{"compound": "hexagonal HfSiC2", "space_group": "P6_3mc", "system": "same cell size and shape as TiSiC2", "method": "HSE06", "computed E_g^dir [eV]": 1.696}
{"compound": "CdTe", "method": "GW (G0W0 from PBE)", "computed E_g^dir [eV]": 1.200, "observed": "band gap 1.44 eV (cubic, direct)"}
{"compound": "monoclinic Mg3Hg3Se5S", "space_group": "Cm", "system": "(001)-plane biaxial strain: +1.5%, cell clamped out of plane", "method": "PBE", "computed E_g^dir [eV]": 0.249}
{"compound": "GaSb", "system": "+2% [111] uniaxial strain", "method": "PBE0", "computed E_g^dir [eV]": 0.794, "observed": "unstrained GaSb (zinc blende, F-43m): band gap 0.72 eV (300 K, optical absorption)"}
{"compound": "GaAlN2", "space_group": "P3m1", "system": "+2% biaxial strain in the (11-20) plane", "method": "GW (G0W0 from PBE)", "computed E_g^dir [eV]": 3.862}
{"compound": "R-MnO2", "method": "LDA", "computed E_g^dir [eV]": 0.434, "observed": "MnO2 (β, P42/mnm): band gap 0.26 eV"}
{"compound": "vacancy-ordered double perovskite Cs2PtCl6", "space_group": "Fm-3m", "system": "-0.5% [111] uniaxial strain", "method": "HSE06@PBE", "computed E_g^dir [eV]": 3.404, "observed": "unstrained Cs2PtCl6 (Fm-3m): optical gap 2.16 eV (powder)"}
{"compound": "hexagonal Ca2H3PO6", "space_group": "P-62m", "method": "HSE06@PBE", "computed E_g^dir [eV]": 3.425}
{"compound": "tetragonal Pb2HfTiO6", "space_group": "I4/m", "method": "LDA", "computed E_g^dir [eV]": 2.289}
{"compound": "OsSi", "space_group": "P213", "system": "on the lattice of FeSi", "method": "PBEsol", "computed E_g^dir [eV]": 0.309, "observed": "unstrained OsSi (cubic FeSi type, P213): band gap 0.34 eV (300 K)"}
{"compound": "wurtzite ZnSe", "method": "HSE06", "computed E_g^dir [eV]": 2.554, "observed": "band gap 2.8 eV (wurtzite)"}
{"compound": "tetragonal Ba2ZrSnO6", "space_group": "P4/mmm", "method": "HSE06@PBE", "computed E_g^dir [eV]": 3.946, "observed": "BaZr0.5Sn0.5O3 (alloy, Pm-3m): band gap 4.2 eV (UV-vis diffuse reflectance at room temperature)"}
{"compound": "monoclinic Ga7AlAs8", "space_group": "Cm", "system": "(100)-plane biaxial strain: +2%, cell clamped out of plane", "method": "PBE", "remark": "doubtful: the gap is so narrow that the bands may be crossed or inverted", "computed E_g^dir [eV]": 0.077}
{"compound": "orthorhombic La2ScAl3O9", "space_group": "Cmmm", "method": "PBE", "computed E_g^dir [eV]": 2.466}
{"compound": "tetragonal BaSrTi2O6", "space_group": "P4/mmm", "method": "HSE06", "computed E_g^dir [eV]": 3.391, "observed": "BaSrTi2O6 (alloy, Pm-3m): smallest direct gap 3.96 eV (film, optical transmittance)"}
{"compound": "trigonal Cd5HgS6", "space_group": "P3m1", "system": "sheared by +2.25% between the [0001] and [11-20] axes", "method": "LDA", "computed E_g^dir [eV]": 0.470}